First-principles data

r²SCAN predicts that the (103) surface of InRhS3 [I41/amd] has a surface energy of 0.7 J/m². a learned potential, at 300 K with vibrations, on a structure that the potential relaxed and DFT didn't gives calciotantite (CaTa4O11) a volume at 300 K with vibrations by a learned potential of 12.83 Å³ per atom. Measurements on it find a volume of 12.81 Å³/atom (diffraction). r2SCAN, of the electrons alone, at long wavelengths gives Ti3Po2O10 [P1] a refractive index of 2.484 and a birefringence of 0.222. r²SCAN gives intermetallic Ti4MoAl [P3m1] a volume of 17 Å³ per atom.